Calculated properties

Formula & Symmetry & System & expt. & Theory & Remark & Result \\
\hline
Mo₂ZrSiC₄ & P3m1 & - & - & MS-PBEl & - & volume 12.9 Å³ per atom \\
AlGa₂AgLa & I4̄m2 & - & - & HSE06 & - & density of states within about 0.2 eV of the Fermi level 0.200 states/eV per atom \\
Ta4InC2As & P-6m2 & - & - & HSE06 & - & elastic constant C33 328.1 GPa; elastic constant C44 152.0 GPa; Poisson's ratio (Hill average) 0.261; longitudinal speed of sound in a polycrystal 5.265 km/s; transverse speed of sound in a polycrystal 2.996 km/s; elastic Debye temperature 403.9 K \\
Sc₂Y₅LaO₁₂ & P1 & P = 9 GPa & - & r2SCAN & - & longest distance from Y to its first shell of neighbours 2.330 Å; change in volume -5.256 % \\
Al₂In₂As₃Sb & Fmm2 & with the lattice vectors of In₂Ga₂As₃Sb & - & r2SCAN & - & mean distance to the nearest neighbour 2.542 Å; mean distance from the Al site to its 4 nearest neighbours 2.532 Å \\
Ti₂ZrBa₃O₉ & P3̄m1 & - & - & PBEsol & doubtful & hole mass (harmonic mean over directions) 1.180 m_e \\
RhSi₂ & Fm3̄m & - & - & PBEsol & - & volume 14.9 Å³ per atom \\
SnGe4Se3Te2 & I4mm & -2% biaxial strain in the (110) plane & - & r2SCAN & doubtful: the gap is so narrow that the bands may be inverted & mean electron effective mass 0.14 electron masses \\
FePd₂Ni & P4/mmm & - & - & MACE-MPA-0 (machine-learned potential) & without LO-TO splitting & highest zone-center phonon frequency 216 cm⁻¹ \\
Sr₃SiO & Pnma & under +4.5% shear between [010] and [001] & unstrained Sr3SiO (Pnma): band gap 0.84 eV (powder, diffuse reflectance) & PBEsol0 & - & calculated smallest direct gap 1.336 eV \\
ScYO₃ & Pnma & ε_[001] = -1%, uniaxial & - & PET-OMAD-S (machine-learned potential) & - & volume 12.0 Å³ per atom \\
SnAg₂CaSe₄ & I4̄2m & with the lattice vectors of CaAg₂SnS₄ & - & GW (G₀W₀@r²SCAN) & - & calculated band gap 1.86 eV \\